{"formula": "tetragonal Co-Ag-Cu compound Co2AgCu (100)", "sg": "I4/mmm", "case": "film thickness 5.3 Å", "xc": "HISS", "calculated band gap [eV]": 0.00}
{"formula": "tetragonal sodium silver indium telluride (NaAgIn2Te4)", "sg": "I-42m", "case": "(100) facet, film thickness 16.0 Å", "xc": "PBEsol+D3(BJ)", "calculated band gap [eV]": 0.27}
{"formula": "orthorhombic Ni-Au compound Ni5Au", "sg": "Cmmm", "xc": "HSE", "remark": "doubtful: the cell isn't fully relaxed", "calculated band gap [eV]": 0.00}
{"formula": "Pd2InGa", "sg": "P4/mmm", "case": "(110) surface, 4.3 Å film", "xc": "HSE", "calculated band gap [eV]": 0.00}
{"formula": "cubic Li-Sc-Pd-Sn compound LiScPdSn (110)", "sg": "F-43m", "case": "film thickness 4.6 Å", "xc": "HISS+SOC", "calculated band gap [eV]": 0.33}
{"formula": "orthorhombic indium tantalum oxide (InTaO4)", "sg": "Cmmm", "case": "(100) facet, film thickness 6.8 Å", "xc": "GW (G0W0 from r2SCAN)", "calculated band gap [eV]": 4.18}
{"formula": "Mg2Al3GaTe8", "sg": "C2", "xc": "TASK", "calculated band gap [eV]": 2.54}
{"formula": "MgZrN2", "sg": "Pnma", "case": "(100) surface, 9.6 Å film", "xc": "optB86b-vdW", "calculated band gap [eV]": 1.74}
{"formula": "orthorhombic tantalum iridium silicide (TaIrSi)", "sg": "Pnma", "case": "(110) facet, film thickness 8.1 Å", "xc": "LDA", "calculated band gap [eV]": 0.00}
{"formula": "tetragonal vanadium telluride (V3Te2)", "sg": "I4/mmm", "case": "two-dimensional crystal, 2 ML", "xc": "HSE06+D3(BJ)", "calculated band gap [eV]": 0.00}
{"formula": "orthorhombic NiSbO2 (110)", "sg": "C2221", "case": "film thickness 8.8 Å", "xc": "PBEsol+U", "calculated band gap [eV]": 0.51}
{"formula": "Sr4YTe5", "sg": "I4/m", "xc": "GGA-PBEsol", "calculated band gap [eV]": 0.00}
{"formula": "monoclinic Mg-Au-Ga compound MgAu8Ga2 (001)", "sg": "C2/m", "case": "film thickness 12.4 Å", "xc": "r²SCAN", "calculated band gap [eV]": 0.00}
{"formula": "monoclinic Ru-Co-Ni-Al compound Ru3Co3Ni2Al4 (100)", "sg": "P2/m", "case": "film thickness 6.1 Å", "xc": "PBEsol+DMFT", "calculated band gap [eV]": 0.00}
{"formula": "trigonal strontium lanthanum palladium arsenide (SrLaPd2As2)", "sg": "P-3m1", "case": "(11-20) facet, film thickness 4.3 Å", "xc": "mTASK", "calculated band gap [eV]": 0.00}
{"formula": "triclinic Ga2AlAsSb2", "sg": "P1", "xc": "HSE", "calculated band gap [eV]": 1.00}
{"formula": "hexagonal Mn-Ir compound MnIr3 (11-20)", "sg": "P-6m2", "case": "film thickness 8.0 Å", "xc": "MS1", "calculated band gap [eV]": 0.00}
{"formula": "ZrMo4", "sg": "I4/m", "case": "(100) surface, 3.6 Å film", "xc": "HSE", "calculated band gap [eV]": 0.00}
{"formula": "orthorhombic InGaNSb (100)", "sg": "Pmn21", "case": "film thickness 11.5 Å", "xc": "GAM", "calculated band gap [eV]": 0.27}
{"formula": "cubic hafnium zirconium nitride (Hf6Zr2N)", "sg": "Fm-3m", "xc": "HSE", "calculated band gap [eV]": 0.00}
{"formula": "tantalum ruthenium silicide (TaRu5Si4)", "case": "(101) slab, roughly 9 angstroms thick, using the ordered phase's crystallographic axes, outermost ruthenium atoms replaced by iridium", "xc": "HSE", "calculated band gap [eV]": 0.00}
{"formula": "hexagonal lanthanum palladium silver germanide (La2PdAgGe2)", "sg": "P-6m2", "xc": "r2SCAN+D3(BJ)+SOC", "calculated band gap [eV]": 0.00}
{"formula": "monoclinic MoTlOCl4", "sg": "C2", "case": "two-dimensional crystal, 2 ML", "xc": "HSE", "calculated band gap [eV]": 1.92}
{"formula": "hexagonal La-Pd-Cu-In compound La3Pd2CuIn3 (10-10)", "sg": "P-62m", "case": "film thickness 19.7 Å", "xc": "HSE", "calculated band gap [eV]": 0.00}
{"formula": "trigonal Ge2Bi2S5", "sg": "P-3m1", "case": "two-dimensional crystal, 2 ML", "xc": "mTASK", "calculated band gap [eV]": 1.32}
{"formula": "mitrofanovite Pt3Te4 (11-20)", "sg": "R-3m", "case": "film thickness 8.0 Å", "xc": "MS-B86bl", "calculated band gap [eV]": 0.00, "observed": "bulk Pt3Te4 (trigonal layered mitrofanovite, R-3m): band gap = 0 eV (metallic, no gap)"}
{"formula": "strontium oxide (SrO2)", "case": "(100) slab, ≈10 Å thick, O → S substitution at the outermost O sites", "xc": "HSE", "calculated band gap [eV]": 3.25}
{"formula": "SrPtPoO6", "sg": "P312", "case": "(11-20) surface, 8.1 Å film", "xc": "HISS", "calculated band gap [eV]": 1.62}
{"formula": "orthorhombic Ti-W compound Ti3W (001)", "sg": "Cmcm", "case": "film thickness 6.6 Å", "xc": "HSE12s", "calculated band gap [eV]": 0.00}
{"formula": "tetragonal cesium copper fluoride (CsCuF3)", "sg": "I4/mcm", "xc": "BEEF-vdW", "calculated band gap [eV]": 0.00}
{"formula": "orthorhombic GeTe", "sg": "P212121", "xc": "HSE", "calculated band gap [eV]": 0.77, "observed": "GeTe (R3m): optical gap = 0.8 eV (crystalline, approximate absorption edge, probably Burstein-shifted above the true gap)"}
{"formula": "monoclinic tungsten aluminum oxide (WAlO4)", "sg": "P21/c", "case": "(001) facet, film thickness 10.0 Å", "xc": "HISS", "remark": "doubtful", "calculated band gap [eV]": 0.30}